First-principles data

We ran PBEsol on rock-salt SrO (space group No. 225) and found that its bulk modulus is 94 GPa. As measured, SrO (Fm-3m) has a bulk modulus of 90.6 GPa (isothermal, powder XRD compression). We ran PBEsol on CdMgGe2O6 (space group No. 146) and found that its bulk modulus is 167 GPa. We ran SevenNet-0 (machine-learned potential) on RhTe (space group P63/mmc) and found that its bulk modulus is 121 GPa. We ran PBEsol on ordered GaSb0.75As0.25 (space group No. 215) and found that its bulk modulus is 55 GPa. We ran PET-OMAD-S (machine-learned potential) on rock-salt ZrC (space group Fm-3m) (at 12 GPa) and found that its bulk modulus is 258 GPa. In the lab, ZrC (Fm-3m) at ambient pressure shows a bulk modulus of 209 GPa (ultrasonic). When β-BeO (+2.25% shear, axes [100] and [001]) is calculated with PBEsol, the bulk modulus is 206 GPa. In the lab, unstrained BeO (P63mc) shows a bulk modulus of 228 GPa. We ran PET-OMAD-S (machine-learned potential) on Zn2MgTe3 (space group No. 119) and found that its bulk modulus is 43 GPa. When ScAu (space group R-3m) is calculated with PBEsol, the bulk modulus is 117 GPa. We ran PBEsol on A15 Mo3Si (space group No. 223) and found that its bulk modulus is 269 GPa. We ran PBEsol on antifluorite Mg2Si (ε_[111] = +2%, uniaxial) and found that its bulk modulus is 53 GPa. Experimentally, unstrained Mg2Si (Fm-3m) has a bulk modulus of 55 GPa. We ran PBE on B1 RbCl and found that its bulk modulus is 14 GPa. Experiment gives it a bulk modulus of 15.58 GPa (298 K, isothermal). When hexagonal ZnS (biaxially strained by +0.75% in the (0001) plane) is calculated with PBEsol, the bulk modulus is 76 GPa. In experiments on unstrained ZnS (P63mc), the bulk modulus is 76 GPa (single crystal). When RuSe2 (space group Pa-3) (at 1.5 GPa) is calculated with PBEsol, the bulk modulus is 169 GPa. We ran vdW-DF2 on Ir and found that its bulk modulus is 262 GPa. Experiment gives Ir (Fm-3m) a bulk modulus of 360 GPa (fcc, 300 K, synchrotron powder XRD in diamond-anvil cell). We ran MACE-MPA-0 (machine-learned potential) on ordered Mg0.5Zn0.5Se (space group No. 166) and found that its bulk modulus is 67 GPa. We ran PET-MAD-S 1.6 (machine-learned potential) on InAuPtSn (space group P3m1) and found that its bulk modulus is 89 GPa.